Calculated properties

At the MEAM (force field) level, wurtzite SiC (-0.8% biaxial strain in the (11-20) plane) shows a mean atomic volume of 10.2 Å³/atom. Measurements on unstrained SiC (P63mc) find a volume of 10.34 Å³/atom (diffraction).

According to PBEsol+SOC, rock-salt HfC (Fm-3m) (remark: doubtful: it includes the strain energy of another functional's geometry) has a formation energy per atom of -1.02 eV/atom. Experiment gives HfC (Fm-3m) a formation enthalpy of -208 kJ/mol (298 K).